Calculated properties

Cs2Ag2SeS in P2_1/m
functional: HSE06
theoretical band gap: 3.0 eV

barium iron fluoride Ba7Fe7F34 in C2/m
functional: HSE06
theoretical band gap: 1.7 eV

neodymium cobalt oxide Nd5Co2O12 in P1
functional: r²SCAN+U
remark: 4f levels left out
theoretical band gap: 0.7 eV

CsMnTc2O8 in C2/m
functional: HSE06
theoretical band gap: 0.0 eV

YbCmTe3 in Cmcm
functional: HSE06
theoretical band gap: 0.0 eV

Gd(OH)3 in P6_3/m
functional: HSE06
theoretical band gap: 5.5 eV

NaBaSbSe3 in P21/c
functional: HSE06
theoretical band gap: 2.2 eV

thorium protactinium oxide ThPa3O8 in R-3m
functional: HSE06
theoretical band gap: 1.2 eV

CuSO4 in C2/c
functional: HSE06
theoretical band gap: 4.2 eV

francium gold selenide FrAuSe2 in P4/mbm
functional: HSE06
theoretical band gap: 1.6 eV

Nb-V-Sn compound Nb6VSn in Cmmm
functional: r²SCAN
theoretical band gap: 0.0 eV

strontium tin iridium oxide SrSnIrO6 in P-31c
functional: HSE06
theoretical band gap: 1.9 eV

Sc3RuGa3Sn2 in P-62m
functional: r²SCAN
theoretical band gap: 0.0 eV

wurtzite CdTe in P63mc
functional: HSE06
theoretical band gap: 1.6 eV
experiment: CdTe (P63mc): band gap = 1.47 eV (film, UV-Vis absorption)

titanium ruthenium telluride Ti3RuTe6 in R-3
functional: HSE06
theoretical band gap: 0.0 eV

cerium telluride CeTe3 in Cmcm
functional: HSE06
theoretical band gap: 0.0 eV

rubidium cobalt fluoride RbCo2F6 in C2/m
functional: HSE06
theoretical band gap: 0.6 eV

AgCr2S4 in C2/m
functional: HSE06
theoretical band gap: 0.0 eV

TlMoF6 in C2/m
functional: HSE06
theoretical band gap: 2.1 eV

thallium tin tantalum sulfide Tl3Sn2TaS6 in C2/m
functional: HSE06
theoretical band gap: 0.9 eV

potassium lithium neptunium selenide KLiNpSe3 in P2_1/m
functional: HSE06
theoretical band gap: 2.2 eV

potassium bismuth mercury bromide KBiHgBr6 in P312
functional: HSE06
theoretical band gap: 3.3 eV

strontium neptunium nitride SrNp2N4 in I4_1/amd
functional: r²SCAN
theoretical band gap: 0.3 eV

SrAsP2 in C2/m
functional: r²SCAN
theoretical band gap: 0.0 eV

EuRuOsP2 in I-4m2
functional: HSE06
theoretical band gap: 0.0 eV

Pa-Cu-Ag compound PaCu4Ag in F-43m
functional: HSE06
theoretical band gap: 0.6 eV

ThNiAl4Si2 in P4/mmm
functional: r²SCAN
theoretical band gap: 0.0 eV

calcium uranium molybdenum oxide CaUMo4O16 in P2/c
functional: HSE06
theoretical band gap: 3.9 eV

Dy2OS2 in P2_1/c
functional: HSE06
remark: 4f levels left out
theoretical band gap: 3.5 eV

Rb6Au2H3Br in C2/m
functional: HSE06
theoretical band gap: 1.7 eV

Fr3AgF4 in Immm
functional: HSE06
theoretical band gap: 3.7 eV

K4HF3 in Pm-3m
functional: HSE06
theoretical band gap: 5.5 eV